## monoclinic Ag₂CdGeSe₃Te (Cm), (010) plane strained biaxially by +1.6%
HSE06 results
cell volume per atom: 29 Å³ per atom

## monoclinic CsNaO₂Zn (C2/c)
r2SCAN-L results
cell volume per atom: 17 Å³ per atom

## monoclinic Cs₂F₆LiNa₃ (C2)
PET-MAD-S 1.6 (machine-learned potential) results
cell volume per atom: 16 Å³ per atom

## Sn2Cd2SSe3 (R3m)
PBEsol results
cell volume per atom: 24 Å³ per atom

## hexagonal InKO₂ (P6₃/mmc)
PBEsol results
cell volume per atom: 14 Å³ per atom

## monoclinic AgCdIn₂Sr₂ (Cm)
r²SCAN results
cell volume per atom: 28 Å³ per atom

## orthorhombic N₃Nb₂Ta (Amm2)
r²SCAN results
cell volume per atom: 11 Å³ per atom

## trigonal AsBeHMg (P3m1)
PBEsol results
cell volume per atom: 13 Å³ per atom

## monoclinic H₄La₄S₂SeTe (C2/m)
PET-OMAD-S (machine-learned potential) results
cell volume per atom: 19 Å³ per atom

## LaAuO2 (R-3m), at 4 GPa
vdW-DF-C09 results
cell volume per atom: 19 Å³ per atom

## GaAl2N3 (I-4m2), -1.5% uniaxial strain along [001]
PBEsol results
cell volume per atom: 11 Å³ per atom

## orthorhombic GaInO₈W₂ (Imm2), at p = 1.5 GPa
r²SCAN results
cell volume per atom: 11 Å³ per atom

## merenskyite (palladium ditelluride), uniaxially strained by -1.5% along [0001]
AM05 results
cell volume per atom: 24 Å³ per atom
experimental value: unstrained PdTe2 (P-3m1): volume = 23.90 Å³/atom (113 K, diffraction)

## Li2SrSnTe3Se (Cm)
r²SCAN results
cell volume per atom: 31 Å³ per atom

## monoclinic K₂SeSnTe (P2₁/m)
PET-OMat-S+D3(BJ) (machine-learned potential) results
cell volume per atom: 38 Å³ per atom

## tetragonal ZrGeO₄ (zirconium germanate) (I4₁/amd), (001) plane strained biaxially by +1%
PET-MAD-S 1.6 (machine-learned potential) results
cell volume per atom: 12 Å³ per atom
experimental value: unstrained ZrGeO4 (I41/a): volume = 10.41 Å³/atom (diffraction)

## rhombohedral NaYO₂ (sodium yttrium oxide) (R3m)
PBEsol results
cell volume per atom: 14 Å³ per atom
experimental value: NaYO2 (C2/c): volume = 13.62 Å³/atom (diffraction)

## tetragonal BGaP₂ (P4̄m2), at p = 2 GPa
PET-OMAD-S (machine-learned potential) results
cell volume per atom: 15 Å³ per atom

## rhombohedral F₂KLi (R3̄m)
PBEsol results
cell volume per atom: 20 Å³ per atom

## tetragonal NiRu (P4/mmm)
PET-OMat-S (machine-learned potential) results
cell volume per atom: 12 Å³ per atom

## SrCa3O4 (Pm-3m)
PBEsol results
cell volume per atom: 14 Å³ per atom

## tetragonal KSe₈ (I4̄m2)
r²SCAN results
cell volume per atom: 35 Å³ per atom

## monoclinic Au₂CdSe₃SiTe (Cm)
LDA results
cell volume per atom: 24 Å³ per atom

## rhombohedral Th₃N₄ (thorium(IV) nitride) (R3̄m)
PBEsol results
cell volume per atom: 16 Å³ per atom
experimental value: volume = 16.96 Å³/atom (diffraction)

## tetragonal BGaLi₂Te₄ (I4̄)
PBEsol results
cell volume per atom: 26 Å³ per atom

## La4Mg3Ga (R-3m)
LDA results
cell volume per atom: 27 Å³ per atom

## rhombohedral ZnS (zinc(II) sulfide) (R3m)
PBEsol results
cell volume per atom: 19 Å³ per atom
experimental value: ZnS (16-layer polytype, P63mc): volume = 19.78 Å³/atom (diffraction)

## orthorhombic NaS (sodium disulfide) (Immm)
PBEsol results
cell volume per atom: 23 Å³ per atom
experimental value: NaS (R-3m): volume = 26.23 Å³/atom (diffraction)

## half-Heusler FeSbV, (001) plane strained biaxially by -1.6%
PBEsol results
cell volume per atom: 15 Å³ per atom

## monoclinic BiRuSe (P2₁/c)
PBEsol results
cell volume per atom: 21 Å³ per atom

## MgScB4 (Pmmm), 1 + 1 superlattice
r2SCAN+D3(BJ) results
cell volume per atom: 10 Å³ per atom

## tetragonal IrPt₁₀Rh (I4/mmm), (001) plane strained biaxially by +3%
PET-OMAD-S (machine-learned potential) results
cell volume per atom: 15 Å³ per atom